According to DFT-PBEsol, Bi2KO6Ru [R3] (-3.6% biaxial strain in the (0001) plane) has a reflectance at 589 nm of 20.54 %, a refractive index at 589 nm of 2.330, an extinction coefficient at 589 nm of 0.801, a refractive index at 193 nm of 1.959 and an extinction coefficient at 193 nm of 1.756.
According to DFT (LDA), cubic antiperovskite Ca3GeO [Pm-3m] has a theoretical band gap of 0.00 eV. As measured, Ca3GeO (Imma) has an optical gap of 0.8 eV (from a Tauc plot for a direct gap, at room temperature, by diffuse reflectance, on a pressed powder).
According to MACE-MPA-0 (machine-learned potential), Cu2Ge4La3 [C2/m] (remark: without LO-TO splitting) has a top optical phonon of 221 cm⁻¹.
At the DFT-r2SCAN level, Co3Ni3PdPt [Fmmm] shows an energy of formation of -0.05 eV per atom.
According to DFT-r2SCAN, FeLa2O6Sc [P-6m2] has a net moment of 0.50 μB per atom.
At the PET-OMAD-S (machine-learned potential) level, ordered In0.4Ga0.6P0.6Sb0.4 [R3m] shows a bulk modulus of 57 GPa.
According to MVS, LiNbIrGa [F-43m] has a mean electron mass of 0.31 electron masses.
At the DFT-HSE06 level, NiRuF6 [P312] shows a largest spin moment on one atom of 1.803 μB.
According to DFT-PBEsol, CoSbSr [P63/mmc] (on the lattice of SrPdSb) has a bulk modulus of 38 GPa.
According to MACE-MPA-0 (machine-learned potential), Sr2ZrTaO6 [Fm-3m] has a shear modulus (Hill average) of 71.29 GPa, a Young's modulus (Hill average) of 186.2 GPa, an elastic constant C11 of 305.5 GPa, an elastic constant C12 of 86.68 GPa, an elastic constant C44 of 53.16 GPa and a Poisson's ratio (Hill average) of 0.306.
According to DFT-r2SCAN, Ag2MgSe3SiTe [Cm] (Cm order with 50% unlike pairs) has a theoretical band gap of 0.00 eV.
At the DFT-r2SCAN level, ZrSiS [P4/nmm] (-1% biaxial strain in the (110) plane) shows a strain normal to the (110) plane of 0.447 %.